r²SCAN+rVV10 gives C7H7IO2 (P21) a slope of Eg versus pressure of -84.3 meV/GPa, a computed ∂Eg/∂(ln V) of 0.82 eV, a computed logarithmic volume derivative of the minimum direct bandgap of 0.66 eV and a bulk modulus under hydrostatic loading of 9.7 GPa.

r²SCAN+rVV10 predicts that Cs2Mg(SCN)4·2H2O (C2/c) has a volume per atom of 17.1 A^3/atom.

r²SCAN predicts that CdTcO4Cl (C2/m) has an E_form of -1.46 eV per atom.

HSE06 gives YVO3 (C2/c) a computed direct gap Eg^dir of 2.84 eV. Experiment gives YVO3 (perovskite, Pnma) a band gap of 1.7 eV (single crystal, RIXS at O K edge).